Calculated properties

Fe2ZrSi2 (I4/mmm), (100) surface plane, 7.6 Å thick / PBEsol (remark: doubtful) / theoretical band gap 0.00 eV
Sb2Se3 (Pnma), sheet, 2 layers / PBE+D3(BJ) / theoretical band gap 0.75 eV [experimental value: bulk Sb2Se3 (Pnma): band gap = 1.2 eV (300 K)]
CdI2-type SnSe2, isolated sheet, 1-layer / HSEsol / theoretical band gap 1.39 eV [experimental value: bulk SnSe2 (1T layered hexagonal (trigonal), P-3m1): band gap = 1.0 eV (optical absorption)]
PtPdSe2S2 (Pc), isolated sheet, 2L / HSE06@PBE / theoretical band gap 1.69 eV
Pb2HfZrO6 (P4mm) / PBEsol0 / theoretical band gap 3.86 eV
LiSr4GaAs4 (Cm) / HSE06@PBE / theoretical band gap 0.59 eV
β-cristobalite SiO2 (I-42d), (110) surface plane, 8.9 Å thick / revPBE+D3(BJ) / theoretical band gap 3.78 eV [experimental value: bulk SiO2 (hexagonal, P3121): band gap = 8.9 eV (direct)]
L11 CuNi, (11-20) surface plane, 7.4 Å thick / LDA / theoretical band gap 0.00 eV